Q: What does SevenNet-l3i5 (machine-learned potential) give for Ba2RuTaO6 [P4/mmm]?
A: The mean atomic volume is 13.8 Å³ per atom.

Task: estimate the WC result for cubic TiZrBa$_2$O$_6$ [#225] (+1.5% biaxial strain in the (001) plane).
Answer: mean atomic volume 13.9 Å³ per atom

Task: estimate the r2SCAN result for Na3LiNb4O12 [C2].
Answer: mean atomic volume 13.5 Å³ per atom

Task: estimate the PBE result for trigonal NbTaSc$_2$N$_4$ [#156] (at 10 GPa).
Answer: mean atomic volume 10.6 Å³ per atom

Q: What does revTPSS give for tetragonal TiSnPb$_2$O$_6$ [#123]?
A: The mean atomic volume is 12.9 Å³ per atom.

Measurements on unstrained WSi2 (I4/mmm) find a volume of 13.48 Å³/atom (diffraction).
Task: estimate the PBE result for hexagonal WSi$_2$ (-3% biaxial strain in the (0001) plane).
Answer: mean atomic volume 13.1 Å³ per atom

Task: estimate the optB88-vdW result for monoclinic Sn$_3$S$_2$Se$_4$ [#12] (+1.5% biaxial strain in the (100) plane).
Answer: mean atomic volume 26.9 Å³ per atom

Q: What does LDA give for Sn2HfZrO6 [P4/mmm]?
A: The mean atomic volume is 13.6 Å³ per atom.